Calculated properties

Calculations on BaNiO₅Tm₂ (Pnma) with r2SCAN+U yield an atomic volume of 13.1 Å³ per atom. In experiments on BaNiO5Tm2 (Pnma), the volume is 13.37 Å³/atom (diffraction).
With r2SCAN+U+rVV10, we obtain for Ag₂Br₈CsMo (P-1) a net magnetization of 0.25 Bohr magnetons per atom.
With r2SCAN+rVV10, we obtain for BrMnSbSe₂ (Pnma) an electron m* (∥ b) of 0.17 m₀, an electron effective mass me* along the a direction of 0.92 m₀ and an effective mass of electrons along the crystallographic c axis of 1.7 m₀.
With HSE06, we obtain for La₂NaO₆Pt (P2₁/c) a theoretical E_gap of 0.91 eV.
With r2SCAN, we obtain for SrNiGe2 (R-3m) an average net Bader charge per Sr atom of 1.33 e, an average net Bader charge per Ni atom of -0.39 e and an average net Bader charge per Ge atom of -0.47 e.
With r2SCAN, we obtain for InO₆Pt₃ (Cmmm) a density of states at the Fermi energy including spin-orbit interaction of 0.29 per eV per atom.
With r2SCAN+U, we obtain for Br₆K₂NaU (P2₁/c) a formation energy per atom of -1.90 eV per atom.
Calculations on GaNOZn (P3m1) with r2SCAN yield a bulk modulus B of 157 GPa.